First-principles data

compound  space group  system  method  mean atomic volume [Å^3/atom]  measured
PbSb2Te4  I-4m2  -  GGA-PBE  36.0  -
ordered W0.75Mo0.25SeTe  Pmm2  +1.5% biaxial strain in the (010) plane  PBE+D3(BJ)  22.7  -
ScPb2TaO6  Amm2  -  TPSS  13.9  -
W3TiS4Te4  Pm  -  r²SCAN+D3(BJ)  22.2  -
CsCl-type LaMg  -  -  rSCAN  31.6  volume = 31.17 Å³/atom (diffraction)
YGaAl2N4  C2/m  -0.5% uniaxial strain along [100]  r²SCAN  10.2  -
ordered Hf0.5Zr0.5SiO4  I-4  -  GGA-PBE  10.0  -
SbNi2AlO6  R3  -1% biaxial strain in the (0001) plane  PET-OMat-S (machine-learned potential)  10.1  -